DFT-PBEsol predicts that LiTaO2 in P63/mmc has a stiffness matrix element C33 of 257.7 GPa, a stiffness matrix element C44 of 65.51 GPa, a maximum phonon frequency at Γ (simulation cell) of 680.0 cm^-1, a ν_VRH of 0.227, a polycrystalline longitudinal sound velocity of 5.809 km s⁻¹ and a transverse acoustic velocity v_T in polycrystalline form of 3.452 km s⁻¹.
optPBE-vdW gives La3AuGa2 in P4/mmm (-2.25% biaxial strain in the (001) plane) a mean atomic volume of 27 Å³ per atom.
PET-OMat-S (machine-learned potential) predicts that CuAgHgSnSe2Te2 in C2, #5 (-0.8% biaxial strain in the (010) plane) has a softest optical mode frequency at q = 0 (negative if unstable) of 25.77 cm^-1.
MACE-MPA-0 (machine-learned potential) predicts that the hafnium vanadium nitride Hf2V2N3 in Imm2, #44 has a modulus of rigidity (Hill average) of 95.06 GPa, a Young's modulus (Voigt–Reuss–Hill average) of 249.0 GPa, a ν_VRH of 0.310, a polycrystalline longitudinal sound velocity of 5.808 km s⁻¹, a transverse acoustic velocity v_T in polycrystalline form of 3.050 km s⁻¹ and an elastic-constant Debye temperature T_D of 448.2 K.
HISS+SOC predicts that the Zr-Ag-Au-In compound Zr8AgAuIn2 in C2/m, #12 (+2% biaxial strain in the (001) plane) has a calculated VBM–CBM gap of 0.0 eV.
DFT (LDA) predicts that scheelite-type ScVO4 in I41/a has a calculated VBM–CBM gap of 2.4 eV. In experiments on ScVO4 (I41/amd), the optical gap is 3.49 eV (77 K, lowest band of the luminescence excitation spectrum).
DFT-PBEsol gives the Mg-Y-Al compound MgYAl4 in Immm, #71 a softest optical mode frequency at q = 0 (negative if unstable) of 28.35 cm^-1, an electron-phonon coupling parameter of 0.341 and a mean free path of electrons at room temperature of 10.81 nm.
DFT-r2SCAN predicts that VCr2 in Fd-3m has a N(E) within ~0.4 eV of E_F of 1.167 states/eV per atom and a maximum phonon frequency at Γ (simulation cell) of 464.9 cm^-1.
mTASK predicts that K2FeGeTe4 in I-42m, #121 (+1% uniaxial strain along [001], other dimensions held) has a magnetic moment of 0.5 μB per atom.
DFT-r2SCAN gives the Y-Pt-Ni compound Y2PtNi in P4/mmm, #123 a calculated VBM–CBM gap of 0.0 eV.
r2SCAN+D4 predicts that the magnesium cadmium zinc selenide Mg2CdZnSe4 in R3m, #160 has an average ε_∞ of 5.249 and a long-wavelength index of refraction (isotropic average) of 2.291.
PET-MAD-S 1.6 (machine-learned potential) predicts that In2Ga3P3Bi2 in R3m, #160 has a compression modulus of 54 GPa.
DFT-PBEsol gives SrAgIn2Ge in I4mm a compression modulus of 55 GPa.
B1WC predicts that KSbS2 in C2/c (-1.5% uniaxial strain along [010]) has a calculated minimum direct band gap of 2.453 eV. In experiments on unstrained KSbS2 (C2/c), the band gap is 1.67 eV (polycrystal, 300 K, database entry flagged as not calculated).
r2SCAN+D3(BJ) predicts that HfSnSe2Te2 in P-3m1, #164 (-3.6% uniaxial strain along [0001]) (remark: without LO-TO splitting) has a maximum zone-center phonon frequency (no LO-TO splitting) of 243 cm^-1.
DFT-HSE06 predicts that Rb4OBrI in I4mm, #107 (on the lattice of K4OBrI) has a calculated minimum direct band gap of 1.930 eV.
DFT-PBEsol gives BaPt2As in I-42d (-3% uniaxial strain along [110], other dimensions held) a N(E) within ~0.2 eV of E_F of 0.312 states/eV per atom and a σ (uniaxial, tension positive) of -2.759 GPa.
MACE-MPA-0 (machine-learned potential) predicts that the K-Rb-Li-Bi compound K3RbLi2Bi2 in Pm, #6 has a formation energy per atom of -0.4 eV/atom.
rVV10 predicts that PdSnSe4 in C2/m has a modulus of rigidity (Hill average) of 17.93 GPa, a Young's modulus (Voigt–Reuss–Hill average) of 47.55 GPa and a ν_VRH of 0.326.
r2SCAN-L gives the Sr-Rh-Zn-Al compound SrRhZnAl2 in I4mm, #107 a formation energy per atom of -0.5 eV/atom.
PET-OMAD-S (machine-learned potential) gives Ag3AsSe4 in P-43m, #215 (-0.8% biaxial strain in the (111) plane) a mean atomic volume of 25 Å³ per atom.
DFT-PBEsol predicts that CaRh3SiGe in P-6m2, #187 has a softest optical mode frequency at q = 0 (negative if unstable) of 82.91 cm^-1.
DFT-r2SCAN predicts that InGa2BSb4 in Pm, #6 (+1% biaxial strain in the (001) plane) has a cell length a of 7.481 angstrom, a lattice parameter b of 4.281 angstrom, a c lattice constant of 7.444 angstrom, a crystallographic density D_x of 5.592 g/cm3, an average nearest-neighbor distance ⟨d_NN⟩ of 2.516 angstrom and a shortest In–X distance (X in the first shell) of 2.735 angstrom.
DFT-r2SCAN predicts that the Li-Mg-Pt-Bi compound LiMgPtBi in F-43m, #216 has a stiffness matrix element C44 of 33.41 GPa, a ν_VRH of 0.385, a polycrystalline longitudinal sound velocity of 3.343 km s⁻¹, a transverse acoustic velocity v_T in polycrystalline form of 1.448 km s⁻¹ and an elastic-constant Debye temperature T_D of 184.7 K.
DFT-PBEsol gives the Zr-Pd-Cu compound Zr2PdCu2 in I4/mmm, #139 (remark: without LO-TO splitting) a maximum zone-center phonon frequency (no LO-TO splitting) of 209 cm^-1.
DFT-r2SCAN gives the W-Ni compound WNi2 in Immm, #71 a mean atomic volume of 12 Å³ per atom.
DFT-PBEsol gives the barium niobium oxide BaNb2O6 in C2/m, #12 (-2.4% uniaxial strain along [001]) a total energy per atom referenced to zero strain of 3.774 meV atom⁻¹ and a σ (uniaxial, tension positive) of -3.361 GPa.
DFT-r2SCAN predicts that the Mo-Cr-Fe compound Mo2Cr3Fe in R-3m, #166 (+1.5% uniaxial strain along [11-20]) has a N(E) within ~0.2 eV of E_F of 1.377 states/eV per atom, a total energy per atom referenced to zero strain of 2.382 meV atom⁻¹ and a σ (uniaxial, tension positive) of 3.942 GPa.
DFT-HSE06 predicts that YIn2GaN4 in P-42m (remark: without LO-TO splitting) has a maximum zone-center phonon frequency (no LO-TO splitting) of 637 cm^-1.
PET-OMat-S (machine-learned potential) gives the Sc-Au-Ag compound ScAuAg2 in I4/mmm, #139 a mean atomic volume of 18 Å³ per atom.
DFT-r2SCAN predicts that the barium silver tin arsenide Ba2Ag2SnAs in P-6m2, #187 has a mean atomic volume of 30 Å³ per atom.
r2SCAN+D3(BJ) predicts that AgCuScAlS4 in I-4, #82 has a static dielectric constant of 9.